Formula, Symmetry, System, Theory, Remark, Result, expt.
Hf2ZrTi3N6, "C2/m, no. 12", -, r²SCAN+SOC, -, density of states N(E) averaged over approximately EF ± 0.4 eV 0.386 states/eV per atom, -
Ag2ScPd2, "C2/m, no. 12", -, PBEsol, -, formation energy -0.46 eV per atom, -
Ag2In, "Fd-3m, no. 227", -, r²SCAN+rVV10, -, formation energy 0.04 eV per atom, -
SrPb2O2F2, "C2/m, no. 12", -, r²SCAN+rVV10, without LO-TO splitting, highest optical phonon frequency at Γ 451 cm-1, -
SrCaCuGa, "Amm2, no. 38", on the lattice of SrCaPdGa, AM05, -, density of states N(E) averaged over approximately EF ± 0.2 eV 0.818 states/eV per atom; Fermi-surface average of vF 3.849 10⁵ m/s, -
MgZrIrNi, "F-43m, no. 216", -, optB86b-vdW, -, density of states N(E) averaged over approximately EF ± 0.2 eV 0.603 states/eV per atom; Fermi-surface average of vF 4.896 10⁵ m/s, -
ScPt5Si, "P4/mmm, no. 123", -, HISS, -, calculated band-gap energy 0.00 eV, -
boron nitride, "F-43m, no. 216", +2.4% uniaxial strain along [001], PBEsol, -, strain energy per atom 7.172 meV atom⁻¹; uniaxial stress (tension positive) 17.47 GPa, -
BeCdGe2As4, "I-4, no. 82", +2% uniaxial strain along [001], HSE06, -, calculated smallest direct gap 0.991 eV; strain energy per atom 2.281 meV atom⁻¹; uniaxial stress (tension positive) 1.657 GPa, -
yttrium indate, "Pnma, no. 62", -, r²SCAN+D3(BJ)-ATM, -, softest optical mode frequency at q = 0 (negative if unstable) 42.13 cm-1; one-third of the trace of the high-frequency dielectric tensor 4.216; zero-frequency electronic refractive index (directional average) 2.053, -
Ga3BP4, P-4m2, -, r2SCAN, -, directionally averaged hole effective mass (harmonic mean) 0.242 m_0; Voigt–Reuss–Hill shear modulus 69.47 GPa; VRH Young's modulus 169.7 GPa; elastic modulus C11 199.3 GPa; elastic modulus C12 32.80 GPa, -
SiGe7, P-4m2, -, PBEsol, -, softest optical mode frequency at q = 0 (negative if unstable) 66.69 cm-1, -
TiCo4Ga, F-43m, -, SevenNet-0 (machine-learned potential), -, Voigt–Reuss–Hill shear modulus 47.35 GPa; VRH Young's modulus 129.5 GPa; elastic modulus C11 205.6 GPa; elastic modulus C12 141.1 GPa; elastic modulus C44 61.21 GPa; ν_VRH 0.367, -
CuZnIn, "F-43m, no. 216", on the lattice of PtZnIn, PBEsol, -, density of states N(E) averaged over approximately EF ± 0.2 eV 0.352 states/eV per atom; Fermi-surface average of vF 12.17 10⁵ m/s; direction-averaged Drude plasma frequency 8.544 eV; ρ0λ averaged over transport directions 8.471 10⁻¹⁶ Ω m², -
La2Cu, "P-3m1, no. 164", -, SOGGA, doubtful, Fermi-surface average of vF 3.119 10⁵ m/s; direction-averaged Drude plasma frequency 3.680 eV; ab-plane unscreened plasma frequency 3.437 eV; ρ0λ averaged over transport directions 15.56 10⁻¹⁶ Ω m²; in-plane ρ0 × λ (⊥ c) 17.59 10⁻¹⁶ Ω m², -
BaY, "P-6m2, no. 187", -, LDA, -, density of states N(E) averaged over approximately EF ± 0.2 eV 1.586 states/eV per atom; Fermi-surface average of vF 2.468 10⁵ m/s, -
Ta2VC, "P63/mmc, no. 194", -, rev-vdW-DF2, -, density of states N(E) averaged over approximately EF ± 0.2 eV 1.063 states/eV per atom, -
HfPt2O6, "P-31m, no. 162", -, AM05+U, -, one-third of the trace of the high-frequency dielectric tensor 7.978; zero-frequency electronic refractive index (directional average) 2.825; birefringence (ne − no) -0.315, -
Sr2CaMoO6, C2/m, -, PBEsol, -, directionally averaged hole effective mass (harmonic mean) 2.920 m_0; Voigt–Reuss–Hill shear modulus 50.17 GPa; VRH Young's modulus 132.5 GPa; ν_VRH 0.320; isotropic aggregate VP 6.177 km/s, -
F, R-3m, at 4.5 GPa, TASK, -, calculated band-gap energy 3.35 eV, -
Ca2Zn4AlGa3, C222, -, optB86b-vdW, -, calculated band-gap energy 0.00 eV, -
Na2Mg2AsSb, "P4mm, no. 99", -, optPBE-vdW, without LO-TO splitting, highest optical phonon frequency at Γ 288 cm-1, -
niobium(II) oxide, "Pm-3m, no. 221", at 2.5 GPa, BEEF-vdW, -, volume 12.6 A^3/atom, NbO (Pm-3m) at ambient pressure: volume 12.44 Å³/atom (diffraction)
PdAlF6, C2/m, -, LDA, -, density of states N(E) averaged over approximately EF ± 0.2 eV 0.731 states/eV per atom, -
Nb3Ti3Ge2Si, "P-62m, no. 189", -, PBEsol, -, density of states N(E) averaged over approximately EF ± 0.2 eV 0.767 states/eV per atom; Voigt–Reuss–Hill shear modulus 89.41 GPa; VRH Young's modulus 229.3 GPa; elastic modulus C11 289.4 GPa; elastic modulus C12 118.0 GPa; elastic modulus C13 128.6 GPa, -
LiGaSeS, "I212121, no. 24", -1.5% biaxial strain in the (001) plane, HSEsol, -, calculated smallest direct gap 3.732 eV; strain energy per atom 1.359 meV atom⁻¹; average in-plane stress (tensile positive) -0.708 GPa, -
LaAuO2, "R-3m, no. 166", +0.5% biaxial strain in the (0001) plane, PBEsol, -, strain energy per atom 0.376 meV atom⁻¹; average in-plane stress (tensile positive) 0.793 GPa, -
Ru2Si, "Fm-3m, no. 225", -, HSE06, -, volume 14.3 A^3/atom, -
Co2AlGa2, "P-3m1, no. 164", -, rSCAN, -, density of states N(E) averaged over approximately EF ± 0.2 eV 0.774 states/eV per atom, -
Mg2OS, "Pmmn, no. 59", +1.6% biaxial strain in the (001) plane, DD-PBE0, -, calculated smallest direct gap 4.776 eV, -
NaLa2TaSO5, "Pc, no. 7", -, r2SCAN, doubtful, directionally averaged hole effective mass (harmonic mean) 1.995 m_0, -
BT2, "Pmmn, no. 59", -, PET-MAD-S 1.6 (machine-learned potential), -, bulk modulus B 57 GPa, -